When pilsenite (Bi4Te3) is calculated with PBEsol, the volume is 33.7 Å³ per atom. In the lab, Bi4Te3 (R-3m) shows a volume of 34.22 Å³/atom (diffraction). When neutral Li in an interstitial position (Li_{i}) in Al1 As3 Ga2 (P3m1) (calculated in a cell of 36 atoms) is calculated with PBE, the calculated widest gap near the Fermi level is 0.506 eV and the calculated gap between filled and empty levels is 0.000 eV. We ran r²SCAN on S substituting for F in CaF2 (Fm-3m) (1 in 16) and found that its lattice constant a is 5.573 Å, its mean distance from the doped site to its 4 nearest neighbours is 2.581 Å and its change in volume per atom is 6.863 %. When YInAl2O6 (R3) is calculated with PBE, the hole mass (harmonic mean over directions) is 1.652 m_e, the shear modulus (Hill average) is 76.36 GPa, the Young's modulus (Hill average) is 199.9 GPa, the highest zone-centre vibration of the computed cell is 665.8 cm⁻¹, the energy of mixing from InAlO3 and YAlO3 in the R32 structure is -7.293 meV/atom and the Poisson's ratio (Hill average) is 0.309. We ran PBEsol on O2 Ti1(001) surface (Pnma) (slab thickness = 13.5 Å) and found that its surface energy is 0.79 J/m². Experimentally, O2 Ti1 (rutile, P42/mnm) has a mean surface energy of 2.2 J/m² (anhydrous surface). We ran PBE on a P atom occupying a C lattice site (P_{C}) (3-fold site) in C4 Li3 Na1 (Pmm2) (on 1 of 16 sublattice sites) and found that its lattice constant a is 3.865 Å, its lattice constant b is 4.848 Å, its lattice constant c is 6.075 Å, its mean distance from the doped site to its nearest neighbour is 1.645 Å and its change in volume per atom is 4.939 %. We ran r2SCAN+D3(BJ) on As1 Br1 W1 (P6_3mc) and found that its volume is 20.8 Å³ per atom. When a Bi atom occupying a Si lattice site (Bi_{Si}) in Ni1 Si2 (Fm-3m) (with 25% bismuth) is calculated with PBE, the density of states within about 0.4 eV of the Fermi level is 0.455 states/eV per atom. When Au2 Ca1 Cd1(110) surface (Fm-3m) (slab thickness = 9.7 Å) is calculated with LDA, the work function is 3.75 eV. We ran PBEsol on Re1 Ru1(10-10) surface (R-3m) (slab thickness = 3.9 Å) and found that its mean distance to the nearest neighbour is 2.496 Å, its distance between the film's outermost nuclei is 2.709 Å and its shortest distance between two atoms is 2.472 Å. We ran PBE on neutral Li in an interstitial position (Li_{i}) in Bi1 Lu1 Sb1 Sc1 (R3m) (calculated in a cell of 28 atoms) and found that its largest shift of a host atom is 0.186 Å. When 2H-GaSb is calculated with PET-OMat-S+D3(BJ) (machine-learned potential), the formation energy is -0.08 eV per atom. Measurements on GaSb (F-43m) find a formation enthalpy of -41.8 kJ/mol (298 K). We ran LAK on the neutral F self-interstitial (F_{i}) in F6 Li1 Pt1 (R-3) (relative to the pure elements, supercell of 32 atoms) (remark: doubtful: it includes the strain energy of another functional's geometry) and found that its formation energy is 1.16 eV. We ran r²SCAN on Pd1 S1 Se1(010) surface (Pca2_1) (slab thickness = 11.7 Å) and found that its electron affinity is 4.44 eV. When the neutral Te self-interstitial (Te_{i}) in Sb2 Se1 Te2 (R3m) (relative to the pure elements, supercell of 35 atoms) is calculated with PBE+D3(BJ) (remark: doubtful), the formation energy is 2.06 eV. When Ga substituting for Ge in Ge3Si3N8 (P-6) (1 in 6) is calculated with PET-OMat-S (machine-learned potential), the substitution energy is 0.54 eV. We ran PBE+D3(BJ) on a neutral Ge antisite on the C site (Ge_{C}) in C1 Ge2 O2 (I-4m2) (relative to the pure elements, supercell of 25 atoms) and found that its formation energy is 3.02 eV. When CsRbLa2Si8 (C2) is calculated with PBE (remark: doubtful: it includes the strain energy of another functional's geometry), the formation energy is -0.13 eV per atom. When the (100) surface of Sc4InN5 (C2/m) (9.2 Å film) is calculated with PBE, the work function is 3.13 eV. We ran PBE on Cu1 In1 Ni1(11-20) surface (P3m1) (slab thickness = 4.3 Å) and found that its density of states within about 0.2 eV of the Fermi level is 0.793 states/eV per atom. We ran PBE on N2 Nb1 Ta1(010) surface (Imm2) (slab thickness = 5.7 Å) and found that its surface energy is 3.12 J/m². We ran WC on Ge2 Si3 Sn1 (P3m1) and found that its formation energy is 0.10 eV per atom. When Mo1 Si4 W1 (C2/m) is calculated with optB88-vdW, the density of states within about 0.2 eV of the Fermi level is 0.083 states/eV per atom. We ran PBE on Ge substituting for Sb in Cu3SbSe4 (I-42m) (1 in 4) and found that its density of states within about 0.4 eV of the Fermi level is 0.417 states/eV per atom. We ran PBEsol on a Zn atom occupying an Al lattice site (Zn_{Al}) in Al1 In1 Mg1 O4 (R3m) (on 1 of 4 sublattice sites) and found that its calculated widest gap near the Fermi level is 2.214 eV and its calculated gap between filled and empty levels is 0.000 eV. We ran PBE+D3 on beta-NaFeO2-type LiInSe2(010) surface (slab thickness = 8.6 Å) (remark: doubtful: it includes the strain energy of another functional's geometry) and found that its surface energy is 0.50 J/m². We ran r²SCAN on a Hg atom occupying an Al lattice site (Hg_{Al}) (site 4 of 5) in Al5 In3 P8 (Cm) (on 1 of 10 sublattice sites) (remark: doubtful: it includes the strain energy of another functional's geometry) and found that its substitution energy is 2.58 eV. We ran PBE on Mo1 Se12 W3 (P4) (remark: doubtful: it includes the strain energy of another functional's geometry) and found that its energy of mixing from WSe3 and MoSe3 in the P4/ncc structure is -0.624 meV/atom. When a neutral Ga vacancy in zinc-blende GaAs (F-43m) (54-atom cell) is calculated with PBEsol (remark: doubtful), the net spin moment of the cell is 0.211 μB and the largest spin moment on one atom is 0.013 μB. We ran r²SCAN on Ca2 Cu1 O3 (Immm) and found that its density of states within about 0.2 eV of the Fermi level is 0.113 states/eV per atom. We ran PBEsol on rocksalt ZnTe (Fm-3m) and found that its volume is 22.7 Å³ per atom. As measured, ZnTe (F-43m) has a volume of 28.08 Å³/atom (diffraction). We ran PBE on the (100) surface of Sb2POCl (P4/nmm) (5.8 Å film) and found that its work function is 4.28 eV.